{"formula": "Ni2TaAl", "sg": "P4/mmm", "xc": "mBEEF", "volume [Å³ per atom]": 12.6}
{"formula": "C2H8N4O3", "sg": "P21/c", "case": "at 1 GPa", "expt.": "C2H8N4O3 (P21/c) at ambient pressure: volume 8.65 Å³/atom (293 K, diffraction)", "xc": "rVV10", "volume [Å³ per atom]": 8.1}
{"formula": "B11 CuTi", "expt.": "volume 14.22 Å³/atom (diffraction)", "xc": "LDA", "volume [Å³ per atom]": 13.4}
{"formula": "AgO2F", "sg": "C2221", "xc": "r²SCAN+D3(BJ)", "volume [Å³ per atom]": 12.6}
{"formula": "SbTeSe4", "sg": "C2/m", "case": "C2/m order", "xc": "r²SCAN+D3(BJ)", "volume [Å³ per atom]": 26.8}
{"formula": "Cu3ZnMg2Sr2Si4", "sg": "Cm", "xc": "vdW-DF3-opt1", "volume [Å³ per atom]": 18.2}
{"formula": "CO2", "sg": "P21/c", "expt.": "CO2 (Pa-3): volume 14.82 Å³/atom (150 K, diffraction)", "xc": "GGA-PBEsol", "volume [Å³ per atom]": 7.4}
{"formula": "VMgO3", "sg": "Cmcm", "expt.": "VMgO3 (Cmmm): volume 13.88 Å³/atom (diffraction)", "xc": "SevenNet-0 (machine-learned potential)", "volume [Å³ per atom]": 14.5}
{"formula": "Ga3LiCa", "sg": "I-4m2", "xc": "PET-MAD-S 1.6 (machine-learned potential)", "volume [Å³ per atom]": 19.4}
{"formula": "Zr3Ti3C2N4", "sg": "Pmm2", "xc": "GGA-PBEsol", "volume [Å³ per atom]": 10.9}
{"formula": "CuAu", "sg": "Pm-3m", "expt.": "CuAu (P4/mmm): volume 14.39 Å³/atom (diffraction)", "xc": "AM05", "volume [Å³ per atom]": 14.3}
{"formula": "ordered Mg0.5Cd0.5Pt2Ga", "sg": "Cmmm", "xc": "MACE-MPA-0 (machine-learned potential)", "volume [Å³ per atom]": 15.8}
{"formula": "W2O5", "sg": "C2/c", "xc": "PET-MAD-S 1.6 (machine-learned potential)", "volume [Å³ per atom]": 11.8}
{"formula": "H4SnNBr3", "sg": "R3", "xc": "LAK", "volume [Å³ per atom]": 23.4}
{"formula": "ordered In0.625Al0.375As0.5Sb0.5", "sg": "R3m", "xc": "HSE03", "volume [Å³ per atom]": 29.6}
{"formula": "HfPbO3", "sg": "R-3", "expt.": "HfPbO3 (Pbam): volume 14.10 Å³/atom (100 K, diffraction)", "xc": "HSE", "remark": "doubtful: it relaxed to a cell whose proportions differ from the given one's by over 8%", "volume [Å³ per atom]": 18.8}
{"formula": "In4AlP4Sb", "sg": "Imm2", "xc": "r²SCAN", "volume [Å³ per atom]": 26.2}
{"formula": "SnLi10P2S12", "sg": "P42mc", "xc": "r²SCAN", "volume [Å³ per atom]": 19.8}
{"formula": "PdRbCsGe2", "sg": "P-6m2", "xc": "r²SCAN", "volume [Å³ per atom]": 44.7}
{"formula": "ScLaOS2", "sg": "P4/nmm", "xc": "MS0", "volume [Å³ per atom]": 20.5}
{"formula": "Pb2IrU", "sg": "Immm", "xc": "r²SCAN", "remark": "doubtful: it relaxed to a cell whose proportions differ from the given one's by over 8%", "volume [Å³ per atom]": 25.7}
{"formula": "Os2Ba2O7", "sg": "Fd-3m", "xc": "r²SCAN", "volume [Å³ per atom]": 14.0}
{"formula": "MnCo3Fe4", "sg": "I4/mmm", "xc": "GGA-PBEsol", "volume [Å³ per atom]": 11.0}
{"formula": "ZnLaGeI", "sg": "R-3m", "case": "+3.6% biaxial strain in the (0001) plane", "xc": "r²SCAN+D3(BJ)", "volume [Å³ per atom]": 30.4}